Computed values

According to DFT-PBEsol, a (010) film of TiGeSi (~9 Å thick, indexed on the ordered crystal's axes, outermost Ge replaced by C) has a work function of 3.29 eV.
At the DFT-PBEsol level, the (010) surface of Ta2WMo2 (space group Fmmm) (9.1 Å film) shows a work function of 4.79 eV.
According to DFT (r2SCAN), the (110) surface of TiNbRu2 (space group P4/mmm) (6.6 Å film) has a work function of 4.58 eV.
According to DFT-PBEsol, C incorporated on the As sublattice in a sheet of BAs (1 of 16 replaced) has a work function of 5.21 eV.
At the DFT (LDA) level, the (110) surface plane of Al₂Cu intermetallic (space group Immm) (4.5 Å slab) shows a work function of 4.47 eV.
According to DFT-PBE, the (001) surface plane of cuprostibite (Cu₂Sb) (6.2 Å slab) has a work function of 4.75 eV.
At the MS2 level, the (111) surface plane of Al (16.2 Å slab) shows a work function of 3.96 eV. When it is measured, the work function is 4.25 eV (fcc, (111) face).
At the RPBE level, the (110) surface plane of CsCl-type SiRu (space group Pm-3m) (6.2 Å slab) shows a work function of 4.73 eV.
At the rev-vdW-DF2 level, the (010) surface plane of TiMoAl₆ intermetallic (space group C2/m) (9.5 Å slab) shows a work function of 4.63 eV.
According to DFT-PBEsol, the (110) surface plane of CaF2-type NiSi₂ (11.5 Å slab) has a work function of 4.68 eV. Experiment gives NiSi2 (Fm-3m) a work function of 5.03 eV.
At the PBE+rVV10L level, the (001) surface plane of CrB-type CaSi (9.7 Å slab) shows a work function of 3.49 eV.
According to LAK, a neutral Te-on-Bi antisite in a sheet of BiSbTe₃ (20-atom supercell) (remark: doubtful) has a work function of 4.58 eV.
At the DFT-PBE level, the (010) surface of NaMnH4 (space group Cmmm) (10.2 Å film) shows a work function of 4.48 eV.
At the AM05 level, the (010) surface plane of AuCuIn₈ intermetallic (space group C222) (12.2 Å slab) shows a work function of 3.72 eV.
According to DFT (LDA), the (100) surface plane of Co₂NiSi₆ (cobalt nickel silicide) (space group I4/mmm) (5.6 Å slab) (remark: doubtful: the cells may differ in a second way, such as a distortion that only some of them made, so their differences needn't come from the stated change) has a work function of 4.97 eV.
At the DFT-PBEsol level, the (100) surface plane of RuPdGe₂ (ruthenium palladium germanide) (space group P2₁) (14.7 Å slab) (remark: doubtful) shows a work function of 4.40 eV.